DFT results

crystal & space group & case & theory & remark & result & lab value \\
\hline
Au₆In₂Sb & C2/m & - & SG4 & - & average DOS within approximately ±0.2 eV of the Fermi level 0.344 states/eV per atom & - \\
NiAs-type ScTe & - & - & GGA-PBEsol & - & mean atomic volume 24.4 Å3/atom & - \\
CoAuCu₄Sn₆ & P3̄m1 & at 20 gigapascals & HSE & - & calculated band gap Eg 0.00 eV & - \\
Sr₂Zn₃Ga₄Pb & P4̄m2 & - & r²SCAN & - & ΔEf -0.36 eV per atom & - \\
Gd2S3-type Y₂O₃ & - & -1% uniaxial deformation along [010] & HSE & - & calculated band gap Eg 4.32 eV & unstrained Y2O3 (cubic, Ia-3): band gap = 5.6 eV \\
GeGaPSe & P3m1 & - & HSE06+D3(BJ) & - & mean atomic volume 22.0 Å3/atom & - \\
TiAl₆ & C2/m & - & HSE & - & mean atomic volume 16.4 Å3/atom & - \\
E-phase TiNiSi & - & - & PET-OMat-S (machine-learned potential) & - & mean atomic volume 13.2 Å3/atom & volume = 13.19 Å³/atom (diffraction) \\
Y2CrMoCSi2 & Cm & - & r2SCAN+rVV10 & - & average DOS within approximately ±0.2 eV of the Fermi level 0.303 states/eV per atom & - \\
B₄P₃As & Amm2 & - & GGA-PBEsol & without LO-TO splitting & maximum zone-center phonon frequency (no LO-TO splitting) 790 cm-1 & - \\
BaSr3Ce2O6 & C2 & - & GGA-PBEsol & - & average of the 6 shortest interatomic distances from the Ce site 2.468 angstrom & - \\
Nb₅MoSi₂ & P4̄m2 & using the V₅MoSi₂ cell parameters & GGA-PBEsol & - & average distance from each atom to its closest neighbor 2.408 angstrom; average of the 14 shortest interatomic distances from the Nb site 2.731 angstrom & - \\
FeCo₈ & I4/mmm & +2% axial strain along [110] at fixed cross-section & GGA-PBEsol & - & average distance from each atom to its closest neighbor 2.440 angstrom; minimum first-shell distance around Co 2.423 angstrom; longest Co bond length in the first coordination shell 2.522 angstrom & - \\
HfZrIr₂Co₂In₂ & P4̄m2 & - & GGA-PBEsol & - & bulk modulus 190 GPa & - \\
Ni₃Pt₄Cu & P4/mmm & +2% uniaxial deformation along [001] & GGA-PBEsol & - & net magnetization 0.40 μB per atom & - \\
Ti5Mo3C2N2 & C2 & - & PET-MAD-S 1.6 (machine-learned potential) & - & lowest q = 0 optical phonon frequency ν_opt (minus sign if imaginary) 81.07 cm-1 & - \\
LiVPtHg & F4̄3m & - & GGA-PBEsol & - & ΔEf -0.16 eV per atom & - \\
HfZrSe₁₀ & Amm2 & -3.6% biaxial strain in (001), no Poisson relaxation & rVV10 & - & total energy per atom referenced to zero strain 27.91 meV atom⁻¹; half-trace of the in-plane stress tensor (compression negative) -4.981 GPa & - \\
La₄Sc₄Ge₄CN & Cmmm & +0.8% uniaxial deformation along [100] & GGA-PBEsol & - & mean atomic volume 22.0 Å3/atom & - \\
MnWB & P4/mbm & - & GGA-PBEsol & without LO-TO splitting & maximum zone-center phonon frequency (no LO-TO splitting) 723 cm-1 & - \\
RhPd₄Zn₅ & P4/mmm & +3% axial strain along [001] at fixed cross-section & r²SCAN & - & average DOS within approximately ±0.2 eV of the Fermi level 0.316 states/eV per atom; total energy per atom referenced to zero strain 8.419 meV atom⁻¹; longitudinal stress in uniaxial tension (+) or compression (−) 6.157 GPa & - \\
Nb₂W₅ & R3̄m & - & r²SCAN & - & lattice parameter a 4.526 angstrom; lattice constant c 19.47 angstrom; mass density 15.94 g cm⁻³; average distance from each atom to its closest neighbor 2.744 angstrom & - \\
Fe₂Ni₉Pb & P4/mmm & - & GGA-PBEsol & without LO-TO splitting & maximum zone-center phonon frequency (no LO-TO splitting) 285 cm-1 & - \\
SnSe₂ & Pbcn & - & rSCAN & - & mean atomic volume 29.8 Å3/atom & SnSe2 (P-3m1): volume = 25.64 Å³/atom (diffraction) \\